Task: estimate the DFT-r2SCAN result for BeCu2SnSe4 [I-42m] (using the BeCu2SnS4 cell parameters).
Answer: lowest Γ-point phonon frequency excluding acoustic modes (imaginary reported as negative) 39.10 1/cm

Task: estimate the DFT-PBEsol result for Nb2Si3C5 [P3m1].
Answer: lowest Γ-point phonon frequency excluding acoustic modes (imaginary reported as negative) 58.97 1/cm

Task: estimate the DFT-HSE06 result for Sr2CdCu [R3m].
Answer: theoretical E_gap 0.00 eV

Task: estimate the PET-MAD-S 1.6 (machine-learned potential) result for MgYIr4 [F-43m].
Answer: lowest Γ-point phonon frequency excluding acoustic modes (imaginary reported as negative) 46.42 1/cm

As measured, GaN (P63mc) at ambient pressure has a volume of 11.52 Å³/atom (diffraction).
Task: estimate the DFT-PBEsol result for GaN [R3m] (at 5 GPa).
Answer: average volume per atom 11.1 A^3/atom

Task: estimate the DFT (LDA) result for Ag2Al2SSe3 [C2].
Answer: Debye temperature Θ_D from the average sound velocity 237.5 K

Q: What does DFT-HSE06 give for HfSn2GeO8 [Cmm2]?
A: The theoretical E_gap is 3.68 eV.

Task: estimate the DFT-PBEsol result for Ba2Zn3Al [Cm].
Answer: density of states within about 0.2 eV of the Fermi energy 0.704 states/eV per atom, isotropically averaged Drude plasma energy 3.288 eV and orientationally averaged ρλ figure of merit 19.68 10⁻¹⁶ Ω m²